Task: estimate the SevenNet-l3i5 (machine-learned potential) result for CrInTe4 (P2/m) (-4.5% uniaxial strain along [010]).
Answer: strain energy Es 6.194 meV/atom and σ (uniaxial, tension positive) -1.485 GPa

Q: What does PBE+U give for CaCs2F6Mn (P4/mmm, #123)?
A: The V/N is 18.1 A^3/atom.

Q: What does PBEsol give for Ca2CrRh3 (R-3m)?
A: The enthalpy of formation is -0.24 eV per atom.

Q: What does PET-OMat-S (machine-learned potential) give for MoTa (Fd-3m, #227) (on the lattice of WMo)?
A: The B0 is 282 GPa.

Task: estimate the WC result for a sheet of SnMgSSe (+0.75% biaxial strain in its plane) (remark: doubtful).
Answer: conduction band minimum below the vacuum level 4.36 eV

Q: What does r2SCAN+D3(BJ) give for C7H6ClNO4S (P-1) (-1.5% uniaxial strain along [001])?
A: The V/N is 10.7 A^3/atom.
In experiments on unstrained C7H6ClNO4S (P-1), the volume is 11.39 Å³/atom (298 K, diffraction).

Q: What does HSE06 give for stannite CdCu2GeSe4 (I-42m, #121) (-3% biaxial strain in the (100) plane)?
A: The computed lowest direct band-gap energy E_dir is 0.898 eV, the strain energy Es is 9.065 meV/atom and the ⟨σ∥⟩ (tension positive) is -2.086 GPa.
In experiments on CdCu2GeSe4 (I-42m), the optical gap is 1.2 eV (taken as a direct gap, at 300 K, from a Tauc plot of absorption, on a single crystal).

Q: What does PBEsol give for NaZnGa2 (Cmcm)?
A: The ρ is 5.180 g/cm^3, the mean nearest-neighbour distance is 2.660 Å, the lattice constant a is 4.324 Å, the lattice constant b is 9.971 Å, the c is 6.776 Å and the average distance from the Na site to its 17 nearest neighbors is 3.252 Å.

Task: estimate the rVV10 result for C4H6P10 (P21/c, #14).
Answer: computed lowest direct band-gap energy E_dir 0.464 eV

Task: estimate the PBEsol result for Ag2Cs3I (P4/mmm, #123).
Answer: lowest optical phonon frequency at Γ (imaginary shown as negative) 26.14 cm-1

Q: What does r2SCAN+rVV10 give for Kr (Fm-3m, #225)?
A: The V/N is 43.1 A^3/atom.

Q: What does PBEsol give for CdCsPrSe3 (Cmcm, #63) (-3% biaxial strain in the (001) plane)?
A: The DOS near EF (about ±0.4 eV) is 0.936 states/eV per atom, the spin polarization near EF is 99.99 %, the maximum local spin moment is 2.027 μB and the ⟨σ∥⟩ (tension positive) is -1.794 GPa.

Q: What does LDA give for S3W (P-1, #2) (remark: doubtful: it includes the strain energy of another functional's geometry)?
A: The enthalpy of formation is -0.58 eV per atom.

Task: estimate the rev-vdW-DF2 result for O2Se (Fm-3m, #225).
Answer: computed energy band gap 0.58 eV

Task: estimate the PBEsol result for CN2Sc6 (C2/m, #12).
Answer: ΘD (elastic) 539.4 K

Q: What does HSE06+D3 give for Br (I4/m, #87)?
A: The ρ is 3.258 g/cm^3, the mean nearest-neighbour distance is 2.328 Å, the lattice constant a is 12.38 Å, the c is 4.249 Å and the average distance from the Br site to the atoms in its nearest-neighbour shell is 2.328 Å.
Measurements on Br2 (solid, Cmce) find a density of 4.05 g/cm³ (solid).

Q: What does LDA give for fluorite-type LaH2 (Fm-3m)?
A: The DOS near EF (about ±0.2 eV) is 0.318 states/eV per atom, the mean Fermi speed is 5.069 10⁵ m/s, the arithmetic mean of the Voigt and Reuss shear moduli is 32.62 GPa, the Young's modulus (Voigt–Reuss–Hill average) is 84.66 GPa, the elastic stiffness c11 is 94.49 GPa and the elastic stiffness c12 is 57.34 GPa.

Task: estimate the HSE06 result for Ge2Ru4Si2TiZr2 (Immm, #71).
Answer: V/N 15.5 A^3/atom

Task: estimate the r2SCAN+D3(BJ)-ATM result for Br4C6O6Ru2 (C2/m, #12) (at 2 GPa).
Answer: V/N 17.4 A^3/atom

Q: What does PET-OMat-S (machine-learned potential) give for CoSiTa (P-42m, #111)?
A: The V/N is 15.2 A^3/atom.

Q: What does r²SCAN give for AlTi3 (Pm-3n, #223)?
A: The V/N is 16.7 A^3/atom.
Measurements on AlTi3 (P63/mmc) find a volume of 16.72 Å³/atom (300 K, diffraction).

Q: What does r²SCAN give for FeNTi2 (P63/mmc, #194) (remark: doubtful; without LO-TO splitting)?
A: The highest Γ-point phonon frequency is 558 cm-1.

Q: What does HSE06 give for massicot (OPb) (at 2 GPa)?
A: The computed lowest direct band-gap energy E_dir is 3.026 eV.
When OPb (P4/nmm) at ambient pressure is measured, the smallest direct gap is 2.84 eV (300 K, optical absorption).

Task: estimate the LDA result for Hf2N5NbTi2 (R-3m, #166) (+2.4% biaxial strain in the (0001) plane).
Answer: DOS near EF (about ±0.2 eV) 0.374 states/eV per atom

Task: estimate the r²SCAN result for HfO8Sn3 (P2, #3).
Answer: ρ 7.652 g/cm^3, mean nearest-neighbour distance 2.035 Å, lattice constant a 4.794 Å, lattice constant b 5.735 Å, c 5.230 Å and lattice parameter β (conventional cell) 90.64 degrees

Q: What does DD-r2SCANH give for C3H9ClSi (P21/m, #11) (at 8 GPa)?
A: The computed energy band gap is 9.22 eV.

Task: estimate the LDA result for ordered PtGeTe0.5Se0.5 (P21, #4) (-2% uniaxial strain along [010]).
Answer: computed lowest direct band-gap energy E_dir 0.745 eV

Task: estimate the PBEsol result for CuPt6Zr (P4/mmm, #123) (at 16 GPa).
Answer: reflectance R at λ = 589 nm 57.94 %, real part of the complex refractive index at 589 nm 4.439, Im(ñ) at 589 nm 3.555 and Im(ñ) at 193 nm 1.931

Task: estimate the PBEsol result for Al2O (I41/amd, #141).
Answer: DOS near EF (about ±0.2 eV) 0.039 states/eV per atom

Q: What does PBEsol give for Au9InSn2 (P-6m2, #187) (-3% biaxial strain in the (0001) plane)?
A: The DOS near EF (about ±0.4 eV) is 0.317 states/eV per atom and the ⟨σ∥⟩ (tension positive) is 0.113 GPa.

Task: estimate the rigid-ion Morse (force field) result for GeO5Sr3 (P-43m, #215).
Answer: V/N 17.4 A^3/atom

Task: estimate the PBEsol result for ordered In0.25Ga0.75As0.75Sb0.25 (P3m1, #156).
Answer: ρ 5.446 g/cm^3, mean nearest-neighbour distance 2.506 Å, lattice constant a 4.152 Å, c 13.69 Å and average distance from the As site to its 4 nearest neighbors 2.534 Å